K2PtP4 in C2/m / r²SCAN / V/N 23.6 A^3/atom
KGe3AsS5 in P1 / r²SCAN+rVV10 / V/N 24.3 A^3/atom
KLiBeF4 in P63 / r²SCAN / V/N 13.4 A^3/atom
AgPdO3 in Im-3 / r²SCAN / V/N 11.1 A^3/atom
La2CuCoO6 in R-3 / r²SCAN+rVV10 / V/N 11.3 A^3/atom
Pd2S3Cl in C2/m / r²SCAN+rVV10 / V/N 19.8 A^3/atom
KMnIn2Cl5 in P4/mmm / r²SCAN+rVV10 / V/N 28.7 A^3/atom
AgAlS2 in P-4m2 / HSE06 / V/N 21.4 A^3/atom; vs experimental value: AgAlS2 (P3m1): volume = 18.14 Å³/atom (diffraction)
Ca5MgB2N6 in Cmmm / r²SCAN / V/N 14.0 A^3/atom
Ga3AsTe3 in Cm / r²SCAN+rVV10 / V/N 28.3 A^3/atom
Rb2OsTaO6 in Imma / r²SCAN+rVV10 / V/N 14.8 A^3/atom
Mn7O6Br2 in P-4m2 / r²SCAN+U / V/N 16.2 A^3/atom
Cr2AlB2 MAB phase / r²SCAN / V/N 9.4 A^3/atom
LiCuMnSe2 in P2/m / r²SCAN / V/N 18.7 A^3/atom
LaAuO3 in Ama2 / r²SCAN / V/N 15.2 A^3/atom; vs experimental value: LaAuO3 (Pbcm): volume = 15.02 Å³/atom (diffraction)
CsAgCl3 in I4/mmm / r²SCAN+rVV10 / V/N 26.9 A^3/atom; vs experimental value: volume = 28.23 Å³/atom (diffraction)
MgMn4BeAs4 in P222 / r²SCAN / V/N 20.3 A^3/atom
Na3VNF5 in P1 / r²SCAN+U / V/N 13.4 A^3/atom
Fe(OH)Cl2·H2O in P1 / r²SCAN / V/N 13.8 A^3/atom
Mn3Fe2O2F8 in P21/c / r²SCAN+U / V/N 12.2 A^3/atom
tetragonal CsAuI3 in I4/mmm / PBE / V/N 44.8 A^3/atom; vs experimental value: volume = 41.49 Å³/atom (297 K, diffraction)
CeGa6 in P4/nbm / PBE / V/N 20.0 A^3/atom; vs experimental value: volume = 20.07 Å³/atom (diffraction)
CaFe5As3 in P21/m / r²SCAN / V/N 15.2 A^3/atom; vs experimental value: volume = 14.78 Å³/atom (293 K, diffraction)
Ta3I6Br in I4/m / r²SCAN+rVV10 / V/N 33.0 A^3/atom
ThZrN2 in R-3m / r²SCAN / V/N 14.3 A^3/atom
KFe4O7 in P312 / r²SCAN+U / V/N 13.1 A^3/atom
Na2LiNb2O6 in R-3 / r²SCAN / V/N 11.9 A^3/atom
Li2NiCl6 in P-31m / r²SCAN+rVV10 / V/N 18.7 A^3/atom
CaMgP2Se6 in P-31c / HSEsol / V/N 25.6 A^3/atom
LiBaSb in P4/nmm / HSEsol / V/N 30.1 A^3/atom; vs experimental value: LiBaSb (P63/mmc): volume = 31.22 Å³/atom (293 K, diffraction)
TlSe-type In0.5Ga0.5Se / r²SCAN+rVV10 / V/N 25.3 A^3/atom
LiCoGeO4 in Imma, no spin / r²SCAN+U / V/N 9.3 A^3/atom